How well do first-principles methods describe NiSnF6 (R-3)?

Volume
- calculated, SevenNet-l3i5 (machine-learned potential): 14.11 Å³/atom
- calculated, DFT-PBEsol: 13.04 Å³/atom
- calculated, DFT-PBE: 14.01 Å³/atom
- calculated, HSEsol: 13.2 Å³/atom
- calculated, DFT (LDA): 11.7 Å³/atom
- calculated, r²SCAN-L: 12.7 Å³/atom
- calculated, DFT-HSE06: 13.98 Å³/atom
- calculated, DFT-r2SCAN: 12.87 Å³/atom
- calculated, PBEsol+U: 12.62 Å³/atom
- calculated, MACE-MPA-0 (machine-learned potential): 13.79 Å³/atom
- calculated, MS-PBEl: 14.23 Å³/atom
- calculated, r²SCAN+U: 12.94 Å³/atom
- calculated, r²SCAN+rVV10: 12.34 Å³/atom
- experiment: 13.18 Å³/atom (diffraction)

Lattice constant c
- calculated, DFT-HSE06: 13.77 Å
- calculated, DFT-r2SCAN: 13.84 Å
- experiment: 13.763 Å (diffraction)

Lattice constant a
- calculated, DFT-HSE06: 5.302 Å
- calculated, DFT-r2SCAN: 5.076 Å
- experiment: 5.152 Å
- experiment: 5.15 Å (powder, uncertain last digit)